YNi2Si2 (space group I4/mmm) / PET-OMAD-S (machine-learned potential) / C44 83.76 GPa / Poisson's ratio (Voigt–Reuss–Hill average) 0.288 / polycrystalline longitudinal elastic wave velocity v_l 6.180 km/s / isotropic aggregate V_S 3.373 km/s / Debye temperature (elastic) 458.5 K
zinc monoxide (ZnO), biaxially strained by -2.25% in the (0001) plane / DFT-PBEsol / polycrystalline longitudinal elastic wave velocity v_l 5.983 km/s / isotropic aggregate V_S 2.527 km/s / Debye temperature (elastic) 376.6 K; vs experimental value: unstrained ZnO (P63mc): longitudinal speed of sound 6.33 km/s, transverse speed of sound 2.945 km/s (300 K); unstrained ZnO (wurtzite, P63mc): Debye temperature 400 K (300 K)
B2 MgAg (space group Pm-3m, no. 221) / PET-MAD-S 1.6 (machine-learned potential) / volume per atom 18.0 Å³ per atom; vs experimental value: volume 16.85 Å³/atom (diffraction)
NbAsP (space group Cm, no. 8) / DFT-PBEsol / average distance d_avg from As to the 6 nearest atoms 2.672 Å / average distance d_avg from P to the 6 nearest atoms 2.644 Å